Calculated properties

[DFT-HSE06] tetragonal BeAg2TiSe4 (I-4), at a pressure of 3 GPa: calculated minimum direct energy gap = 2.345 eV
[rev-vdW-DF2] trigonal Lu3AsS2 (P-3m1): formation energy per atom = -1.9 eV per atom
[AM05] tetragonal Sc2MoAl5 (I4mm) (remark: doubtful: it includes the strain energy of another functional's geometry): formation energy per atom = -0.3 eV per atom
[DFT-r2SCAN] monoclinic BaSrSc2S6 (Cm) (remark: doubtful): conduction-band effective mass = 0.88 m_e
[DFT-HSE06] tetragonal Hf2Co (I4/mcm) (remark: without LO-TO splitting): ω_max(Γ) = 227 cm⁻¹
[DFT-PBEsol] zinc-blende GaN (F-43m), at 12 GPa (remark: without LO-TO splitting): ω_max(Γ) = 580 cm⁻¹ [observed: GaN (F-43m) at ambient pressure: highest zone-centre phonon 552 cm⁻¹]
[PET-OMAD-S (machine-learned potential)] rhombohedral NbMo2C2 (R-3m): bulk modulus = 262 GPa
[AM05] tetragonal Pb2TiNbO6 (P4/mmm), +2% equibiaxial strain in (001), other strain components zero: DOS near E_F (about ±0.2 eV) = 0.266 states/eV per atom